Simulation summary

| Compound | Symmetry | System | Method | Remark | Result | experiment |
|---|---|---|---|---|---|---|
| CeLa₃Rb₄Se₈ | #166 | at 600 K | r2SCAN+rVV10 | - | lattice thermal conductivity 1.4 W/(m K); isotopically pure lattice thermal conductivity 1.4 W/(m K); lattice thermal conductivity in 100 nm grains 1.2 W/(m K); lattice thermal diffusivity 1.2 mm²/s; isochoric heat capacity 1.23 MJ/(m³ K); heat capacity weighted anharmonic linewidth percent of frequency 3.3 | - |
| In₂Sc₄O₉ | #165 | at 300 K | DFT-r2SCAN | - | lattice thermal conductivity 9.7 W/(m K); isotopically pure lattice thermal conductivity 9.7 W/(m K); lattice thermal conductivity in 100 nm grains 5.2 W/(m K); lattice thermal diffusivity 3.6 mm²/s; isochoric heat capacity 2.67 MJ/(m³ K); heat capacity weighted anharmonic linewidth percent of frequency 1.6 | - |
| Ru₂MnBa₃O₉ | #164 | at 600 K | r2SCAN+U | - | lattice thermal conductivity (a) 2.5 W/(m K); lattice thermal conductivity (b) 2.5 W/(m K); lattice thermal conductivity (c) 2.3 W/(m K) | - |
| BeCdTe₂ | #33 | at 600 K | r2SCAN+rVV10 | - | lattice thermal conductivity (a) 2.4 W/(m K); lattice thermal conductivity (b) 2.7 W/(m K); lattice thermal conductivity (c) 2.7 W/(m K) | - |
| Sr3Cu2Zn2As4 | P-3m1 | at 300 K | DFT-r2SCAN | - | lattice thermal conductivity (a) 5.1 W/(m K); lattice thermal conductivity (b) 5.1 W/(m K); lattice thermal conductivity (c) 2.3 W/(m K) | - |
| RbCuO2 | Cmcm | at 600 K | DFT-r2SCAN | - | lattice thermal conductivity 2.6 W/(m K); isotopically pure lattice thermal conductivity 2.6 W/(m K); lattice thermal conductivity in 100 nm grains 2.4 W/(m K); lattice thermal diffusivity 1.3 mm²/s; isochoric heat capacity 2.00 MJ/(m³ K); heat capacity weighted anharmonic linewidth percent of frequency 7.4 | - |
| NiCu₂Ba₂F₁₂ | #2 | at 300 K | r2SCAN+U | - | lattice thermal conductivity (a) 1.9 W/(m K); lattice thermal conductivity (b) 2.0 W/(m K); lattice thermal conductivity (c) 1.6 W/(m K) | - |
| Au₂Ba₅O₈ | #139 | at 600 K | DFT-r2SCAN | - | lattice thermal conductivity 1.3 W/(m K); isotopically pure lattice thermal conductivity 1.3 W/(m K); lattice thermal conductivity in 100 nm grains 1.2 W/(m K); lattice thermal diffusivity 0.59 mm²/s; isochoric heat capacity 2.27 MJ/(m³ K); heat capacity weighted anharmonic linewidth percent of frequency 7.4 | - |
| Ga₂NiSe₄ | #164 | at 600 K | r2SCAN+rVV10 | - | lattice thermal conductivity (a) 6.8 W/(m K); lattice thermal conductivity (b) 6.8 W/(m K); lattice thermal conductivity (c) 0.83 W/(m K) | - |
| cobalt metaborate | #15 | at 600 K | r2SCAN+U | - | lattice thermal conductivity (a) 5.9 W/(m K); lattice thermal conductivity (b) 7.3 W/(m K); lattice thermal conductivity (c) 11 W/(m K) | - |
| V₃Mg₂O₈ | #12 | at 300 K | r2SCAN+U | - | lattice thermal conductivity 6.7 W/(m K); isotopically pure lattice thermal conductivity 6.8 W/(m K); lattice thermal conductivity in 100 nm grains 4.8 W/(m K); lattice thermal diffusivity 2.3 mm²/s; isochoric heat capacity 2.90 MJ/(m³ K); heat capacity weighted anharmonic linewidth percent of frequency 2.9 | - |
| Cr₂MgSe₄ | #227 | at 300 K | DFT-r2SCAN | - | lattice thermal conductivity 13 W/(m K); isotopically pure lattice thermal conductivity 14 W/(m K); lattice thermal conductivity in 100 nm grains 5.5 W/(m K); lattice thermal diffusivity 7.4 mm²/s; isochoric heat capacity 1.75 MJ/(m³ K); heat capacity weighted anharmonic linewidth percent of frequency 0.53 | - |
| CaLiSb | #62 | at 300 K | DFT-r2SCAN | - | lattice thermal conductivity (a) 4.2 W/(m K); lattice thermal conductivity (b) 4.3 W/(m K); lattice thermal conductivity (c) 2.9 W/(m K) | - |
| NiSiTe | Pca21 | at 300 K | DFT-r2SCAN | metallic, and in good metals electrons carry most of the heat; the lattice part leaves out scattering by electrons, so may be too high | lattice thermal conductivity (a) 9.1 W/(m K); lattice thermal conductivity (b) 6.6 W/(m K); lattice thermal conductivity (c) 11 W/(m K) | - |
| GaNiBi₂O₆ | #146 | at 300 K | r2SCAN+U | - | lattice thermal conductivity (a) 4.5 W/(m K); lattice thermal conductivity (b) 4.5 W/(m K); lattice thermal conductivity (c) 4.3 W/(m K) | - |
| praseodymium tribromide | #176 | at 300 K | r2SCAN+rVV10 | - | lattice thermal conductivity (a) 1.4 W/(m K); lattice thermal conductivity (b) 1.4 W/(m K); lattice thermal conductivity (c) 2.8 W/(m K) | - |
| SrMg2(AsO4)2 | P-1 | at 600 K | DFT-r2SCAN | - | lattice thermal conductivity 1.7 W/(m K); isotopically pure lattice thermal conductivity 1.7 W/(m K); lattice thermal conductivity in 100 nm grains 1.5 W/(m K); lattice thermal diffusivity 0.57 mm²/s; isochoric heat capacity 2.92 MJ/(m³ K); heat capacity weighted anharmonic linewidth percent of frequency 5.8 | - |
| rocksalt yttrium(III) nitride | #225 | at 300 K | DFT-r2SCAN | - | lattice thermal conductivity 21 W/(m K); isotopically pure lattice thermal conductivity 21 W/(m K); lattice thermal conductivity in 100 nm grains 13 W/(m K); lattice thermal diffusivity 9.0 mm²/s; isochoric heat capacity 2.35 MJ/(m³ K); heat capacity weighted anharmonic linewidth percent of frequency 1.8 | - |
| SnSc₃K₃S₈ | #166 | at 300 K | DFT-r2SCAN | - | lattice thermal conductivity (a) 3.2 W/(m K); lattice thermal conductivity (b) 3.2 W/(m K); lattice thermal conductivity (c) 1.7 W/(m K) | - |
| alpha-Hf2O(PO4)2 | C2/m | at 600 K | DFT-r2SCAN | - | lattice thermal conductivity (a) 2.4 W/(m K); lattice thermal conductivity (b) 4.1 W/(m K); lattice thermal conductivity (c) 1.6 W/(m K) | - |
| Ti₃Sc₄O₁₂ | #1 | at 300 K | DFT-r2SCAN | - | lattice thermal conductivity 2.8 W/(m K); isotopically pure lattice thermal conductivity 2.8 W/(m K); lattice thermal conductivity in 100 nm grains 2.4 W/(m K); lattice thermal diffusivity 0.96 mm²/s; isochoric heat capacity 2.89 MJ/(m³ K); heat capacity weighted anharmonic linewidth percent of frequency 4.9 | - |
| BiInNi₂Hf₂ | #122 | at 300 K | DFT-r2SCAN | - | lattice thermal conductivity (a) 13 W/(m K); lattice thermal conductivity (b) 13 W/(m K); lattice thermal conductivity (c) 12 W/(m K) | - |
| dimolybdenum pentoxide | #59 | at 600 K | r2SCAN+U+rVV10 | - | lattice thermal conductivity (a) 6.8 W/(m K); lattice thermal conductivity (b) 4.6 W/(m K); lattice thermal conductivity (c) 4.8 W/(m K) | - |
| Zr₃Lu₄O₁₂ | #1 | at 300 K | DFT-r2SCAN | - | lattice thermal conductivity (a) 3.4 W/(m K); lattice thermal conductivity (b) 3.1 W/(m K); lattice thermal conductivity (c) 2.9 W/(m K) | - |
| NbCrS₅ | #11 | at 600 K | r2SCAN+rVV10 | metallic, and in good metals electrons carry most of the heat; the lattice part leaves out scattering by electrons, so may be too high | lattice thermal conductivity 3.7 W/(m K); isotopically pure lattice thermal conductivity 3.7 W/(m K); lattice thermal conductivity in 100 nm grains 2.9 W/(m K); lattice thermal diffusivity 1.7 mm²/s; isochoric heat capacity 2.13 MJ/(m³ K); heat capacity weighted anharmonic linewidth percent of frequency 1.8 | - |
| CuGeO3 | P21/c | at 600 K | DFT-r2SCAN | - | lattice thermal conductivity 5.8 W/(m K); isotopically pure lattice thermal conductivity 5.9 W/(m K); lattice thermal conductivity in 100 nm grains 4.6 W/(m K); lattice thermal diffusivity 1.6 mm²/s; isochoric heat capacity 3.71 MJ/(m³ K); heat capacity weighted anharmonic linewidth percent of frequency 2.6 | - |
| BeAg₂SiS₄ | #82 | at 300 K | DFT-r2SCAN | - | lattice thermal conductivity (a) 1.5 W/(m K); lattice thermal conductivity (b) 1.5 W/(m K); lattice thermal conductivity (c) 1.2 W/(m K) | - |
| Ti₂Y₂O₅Te₂ | #139 | at 300 K | r2SCAN+rVV10 | metallic, and in good metals electrons carry most of the heat; the lattice part leaves out scattering by electrons, so may be too high | lattice thermal conductivity 6.0 W/(m K); isotopically pure lattice thermal conductivity 6.0 W/(m K); lattice thermal conductivity in 100 nm grains 4.0 W/(m K); lattice thermal diffusivity 3.1 mm²/s; isochoric heat capacity 1.94 MJ/(m³ K); heat capacity weighted anharmonic linewidth percent of frequency 2.8 | - |
| rhabdophane-type lanthanum(III) phosphate | - | at 300 K | DFT-r2SCAN | - | lattice thermal conductivity 4.3 W/(m K); isotopically pure lattice thermal conductivity 4.3 W/(m K); lattice thermal conductivity in 100 nm grains 3.1 W/(m K); lattice thermal diffusivity 2.5 mm²/s; isochoric heat capacity 1.74 MJ/(m³ K); heat capacity weighted anharmonic linewidth percent of frequency 1.7 | LaPO4 (P21/c): thermal conductivity = 3.61 W/(m K) (polycrystal, 298 K, from thermal diffusivity) |
| AlSrSiN₃ | #4 | at 300 K | DFT-r2SCAN | - | lattice thermal conductivity (a) 19 W/(m K); lattice thermal conductivity (b) 19 W/(m K); lattice thermal conductivity (c) 18 W/(m K) | - |
| α-dizirconium oxide phosphate | - | at 600 K | DFT-r2SCAN | - | lattice thermal conductivity 2.6 W/(m K); isotopically pure lattice thermal conductivity 2.6 W/(m K); lattice thermal conductivity in 100 nm grains 2.2 W/(m K); lattice thermal diffusivity 0.96 mm²/s; isochoric heat capacity 2.70 MJ/(m³ K); heat capacity weighted anharmonic linewidth percent of frequency 4.8 | - |
| barium zinc niobium oxide | #164 | at 300 K | DFT-r2SCAN | - | lattice thermal conductivity 3.8 W/(m K); isotopically pure lattice thermal conductivity 3.8 W/(m K); lattice thermal conductivity in 100 nm grains 3.1 W/(m K); lattice thermal diffusivity 1.5 mm²/s; isochoric heat capacity 2.48 MJ/(m³ K); heat capacity weighted anharmonic linewidth percent of frequency 2.5 | - |